BeSe2 (Pnnm) (at 6 GPa) was studied in r2SCAN-L, where its V/N equals 16.7 Å3/atom.
Within r²SCAN, Pb4SSe2Te (I-4m2) is found to have a V/N of 30.3 Å3/atom.
Within HSE, AgGaSe2 (P-4m2) is found to have a V/N of 25.0 Å3/atom. As measured, AgGaSe2 (I-42d) has a volume of 24.26 Å³/atom (diffraction).
Mn2TaNbO8 (P2) was studied in GGA-PBEsol, where its V/N equals 10.7 Å3/atom.
Within SevenNet-0 (machine-learned potential), chalcopyrite MgSiAs2 (I-42d) is found to have a V/N of 24.1 Å3/atom.
Cd4Sb2S (I4/mmm) was studied in PET-MAD-S 1.6 (machine-learned potential), where its V/N equals 27.8 Å3/atom.
Within r²SCAN, ScCr4C4 (I4/m) is found to have a V/N of 10.3 Å3/atom.
Within GGA-PBEsol, Bi2InS4Cl (C2/m) is found to have a V/N of 22.6 Å3/atom.
Within SOGGA11-X, Sr2PbSnO (P4/mmm) is found to have a V/N of 26.6 Å3/atom.
Within SCAN+rVV10, ZrNbIr10 (C2/m) is found to have a V/N of 14.3 Å3/atom.
Within r²SCAN, TiNi4Sn3 (I4/mmm) is found to have a V/N of 15.0 Å3/atom.
NaLiZnO2 (P3m1) (-2.4% uniaxial strain along [0001]) was studied in HSE, where its V/N equals 10.7 Å3/atom.